DFT results

[r2SCAN+rVV10] trigonal AlCaSiH (P3m1): average volume per atom = 17.3 Å³/atom
[PET-OMat-S (machine-learned potential)] orthorhombic Zn5Pd6Hf (Cmmm): isotropic shear modulus μ (Hill approximation) = 46.53 GPa, VRH-averaged elastic modulus E = 125.7 GPa, Hill-averaged Poisson ratio = 0.350, isotropic aggregate VP = 4.386 km/s, transverse elastic wave velocity in the polycrystal = 2.105 km/s, Debye temperature from elastic constants = 285.3 K
[PBEsol] orthorhombic Pd3Au4 (Immm): incompressibility = 189 GPa
[r2SCAN] double perovskite La2MgGeO6, substitutional Al impurity at the Ge site, 1 in 4: ΔE_sub = -1.32 eV
[HSE06] Y6RuGa2 (P31m), neutral Ru-on-Ga antisite, 27-atom cell (remark: doubtful: the average over energy may be far from the value at the Fermi level itself, and can even change the other way): D(E) averaged from about 0.4 eV below to about 0.4 eV above EF = 0.729 states/eV per atom
[PET-OMAD-S (machine-learned potential)] rhombohedral ordered Hg0.4Zn0.6Te (R3m): min. optical phonon freq. at Γ (imag. as negative) = 17.80 1/cm
[MACE-MPA-0 (machine-learned potential)] orthorhombic Al3Ni5 (Pbam): formation energy per atom = -0.56 eV per atom
[MACE-MPA-0 (machine-learned potential)] (11-20)-oriented trigonal ordered Ga0.25Al0.75As0.75Sb0.25 surface (P3m1), 8.2 Å film: surface energy γ = 0.49 J/m^2
[r2SCAN] (001)-oriented tetragonal CuAgSb surface (P4/nmm), 12.6 Å film: surface energy γ = 0.50 J/m^2
[PBEsol+DMFT] Al3Mn, (100) slab, about 9 Å thick, with In for the outermost Al: maximum dynamically screened moment of a d shell in the paramagnetic state = 2.870 μB, largest instantaneous d-electron local moment = 3.169 μB
[HSE06] (110)-oriented tetragonal W4Ta5 surface (I4/mmm), 13.7 Å film (remark: doubtful: it includes the strain energy of another functional's geometry): surface energy γ = 3.01 J/m^2
[HSE06] tetragonal Cu2BaO2 (I41/amd): lattice parameter a = 5.753 Å, ρ = 5.908 g/cm^3, average distance from each atom to its closest neighbor = 1.998 Å, Ba–neighbour distance averaged over the 6 closest atoms = 2.795 Å; vs experiment: a = 5.722, c = 10.064 Å (diffraction)
[BEEF-vdW] cubic Ni4TiMg (F-43m), substitutional Cu impurity at the Ni site, 1 in 16: ΔE_sub = 0.45 eV
[r2SCAN-L] monoclinic Cd4Mg2S4TeSe (Cm): average volume per atom = 26.6 Å³/atom
[r2SCAN] monoclinic Y4SiSbTe2 (P2/m), neutral Si antisite on the Te site (site 1 of 2), 32-atom cell, from the pure elements: energy of formation = 1.62 eV
[PBEsol] cubic palladium diselenide, substitutional Mn impurity at the Pd site, 1 in 8: D(E) averaged from about 0.4 eV below to about 0.4 eV above EF = 0.583 states/eV per atom
[HSE06] hexagonal K4Na2AsBi (P-6m2), substitutional Sn impurity at the Bi site, 1 in 4 (remark: doubtful: it includes the strain energy of another functional's geometry): ΔE_sub = 1.62 eV
[PET-OMat-S (machine-learned potential)] CoPdNi3 (Cm), (010) surface, 3.8 Å film: surface energy γ = 2.10 J/m^2
[PBEsol] hexagonal Ti6BSb2 (P-62m), substitutional Hf impurity at the Ti site (14-fold site), 1 in 18: D(E) averaged from about 0.4 eV below to about 0.4 eV above EF = 0.674 states/eV per atom
[r2SCAN-L] Sc6GeSe2S3 (C2/m) (remark: doubtful: it includes the strain energy of another functional's geometry): formation energy per atom = -1.76 eV per atom
[HSE06] tetragonal Au6Mg (P4/mmm): D(E) averaged from about 0.4 eV below to about 0.4 eV above EF = 0.238 states/eV per atom
[HSE06] rhombohedral InLi2NaF6 (R3), substitutional Pb impurity at the Li site (site 1 of 2), 1 in 8: calculated largest eigenvalue gap in the neighborhood of the Fermi level = 5.303 eV, calculated energy separation between the highest filled and lowest empty states = 0.000 eV
[r2SCAN] hexagonal AgZr2Sc6 (P-62m): average volume per atom = 23.2 Å³/atom
[r2SCAN] (11-20)-oriented trigonal HfSrB2C2 surface (P-3m1), 4.4 Å film: D(E) averaged from about 0.2 eV below to about 0.2 eV above EF = 0.474 states/eV per atom